Computed values

When LiSr2IrO6 (space group P1) is calculated with HSE, the calculated lowest direct bandgap is 0.72 eV. We ran HSE on BeAl2SiN4 (space group Pna2_1) and found that its calculated lowest direct bandgap is 6.19 eV. When ZnI2 (space group P3m1) is calculated with HSE, the calculated lowest direct bandgap is 1.86 eV and the calculated electronic band gap Eg with SOC included is 1.50 eV. Measurements on ZnI2 (I41/acd) find a band gap of 4.75 eV. When BaSc2Te4 (space group P2/m) is calculated with HSE, the calculated lowest direct bandgap is 0.94 eV. We ran r2SCAN+rVV10 on CsHfReN4 (space group P6_3) and found that its calculated lowest direct bandgap is 2.17 eV. We ran HSE on tetragonal strontium titanate (space group I4/mcm) and found that its calculated lowest direct bandgap is 3.40 eV, its calculated electronic band gap Eg with SOC included is 3.39 eV, its ρ is 5.16 g/cm^3 and its energy above the convex hull of competing phases is -35 meV per atom. Experiment gives it a band gap of 3.26 eV (perovskite, single crystal, 3 K, optical absorption) and a band gap of 3.25 eV (perovskite, single crystal, 8 K, time-gated photoluminescence). Experiment gives SrTiO3 (perovskite, cubic, Pm-3m) a density of 5.116 g/cm³ (298 K, X-ray). When Zn2Be8Se7S3 (space group P1) is calculated with r2SCAN+rVV10, the calculated lowest direct bandgap is 3.90 eV. When MgNbO3 (space group P-1) is calculated with r2SCANh, the calculated lowest direct bandgap is 1.71 eV, the calculated electronic band gap Eg with SOC included is 1.55 eV, the ρ is 4.99 g/cm^3 and the energy above the convex hull of competing phases is 47 meV per atom. We ran HSE on BiCuS (space group P1) and found that its calculated lowest direct bandgap is 0.20 eV and its calculated electronic band gap Eg with SOC included is 0.00 eV. When CaCu3O4 (space group Pm-3n) is calculated with HSE, the calculated lowest direct bandgap is 2.77 eV, the ρ is 5.69 g/cm^3 and the energy above the convex hull of competing phases is 7 meV per atom. When CuTcO4 (space group P3_121) is calculated with r2SCAN+U, the calculated lowest direct bandgap is 1.69 eV. When Dy2CdO2(BH4)2Br2 (space group P-3) is calculated with r2SCAN+rVV10 (remark: 4f levels left out), the calculated lowest direct bandgap is 3.96 eV. We ran HSE on La12Sc8Al11BO48 (space group I-4) and found that its calculated lowest direct bandgap is 4.99 eV, its calculated electronic band gap Eg with SOC included is 4.98 eV, its ρ is 5.08 g/cm^3 and its energy above the convex hull of competing phases is 30 meV per atom. We ran HSE06+D3 on HgCd4S5 (space group R3m) and found that its calculated lowest direct bandgap is 1.58 eV, its ρ is 5.48 g/cm^3 and its energy above the convex hull of competing phases is 4 meV per atom. In experiments on HgCd4S5 (phase not stated), the density is 5.492 g/cm³ (orthorhombic, X-ray density from lattice parameters). When NaSr4YAlCm(BO3)6 (space group P1) is calculated with HSE, the calculated lowest direct bandgap is 6.54 eV. When B3ON2F (space group P2_1) is calculated with HSE, the calculated lowest direct bandgap is 6.28 eV.